First-principles data

orthorhombic LaNbO4 (Cmmm) by HSE06@PBE => computed energy gap 3.94 eV [experiment: LaNbO4 (monoclinic fergusonite, C2/c): band gap 4.35 eV (powder, UV-vis diffuse reflectance)]
AlGaO3 (R3c) by HSE06@PBE => computed energy gap 5.31 eV [experiment: AlGaO3 (alloy, R-3c): band gap 6.45 eV (film, XPS energy-loss onset)]
RhGe (Pnma) by r2SCAN+rVV10 => computed energy gap 0.00 eV [experiment: band gap 0 eV (a metal, no gap)]
hexagonal ordered Cd0.5Mg0.5Se (P-6m2) by rev-vdW-DF2 => computed energy gap 0.00 eV
rhombohedral MgSO (R3m), +1.6% biaxial strain parallel to (0001) by HSE => computed energy gap 0.76 eV
MgS (P3m1) by GGA-PBE => computed energy gap 3.37 eV
rhombohedral ordered In0.5Ga0.5AlO3 (R3) by r2SCAN+D3(BJ) => computed energy gap 4.06 eV
orthorhombic CuGaAsBr (I2_12_12_1), in the CuGaAsCl lattice by DFT-LDA => computed energy gap 0.51 eV
wurtzite AlAs by PBE0 => computed energy gap 3.10 eV [experiment: AlAs (cubic, F-43m): band gap 2.16 eV (indirect)]
monoclinic LaAu3GaAl (P2/m) by RPBE => computed energy gap 0.00 eV
trigonal YScGaN3 (P3m1), -3.6% biaxial strain parallel to (0001) by GW (G0W0 from PBE) => computed energy gap 1.32 eV
rock-salt AgCl (Fm-3m), started as rocksalt by HSE06@PBE => computed energy gap 2.34 eV [experiment: band gap 3.25 eV (4.2 K, optical absorption)]
trigonal SnPt2S6 (P-3m1) by DFT-LDA (remark: doubtful: the gap is so narrow that the bands may be crossed or inverted) => computed energy gap 0.10 eV
ZrSnS4, sheet by GGA-PBEsol (remark: doubtful: the gap is so narrow that the bands may be crossed or inverted) => computed energy gap 0.14 eV
monoclinic ordered Ga2.5Al0.5NP2 (Cm) by GGA-PBEsol => computed energy gap 0.27 eV
trigonal ordered HfS0.5Se1.5 (P3m1) by B3LYP => computed energy gap 1.43 eV [experiment: HfS0.5Se1.5 (alloy, P-3m1): band gap 1.35 eV (300 K, optical absorption edge)]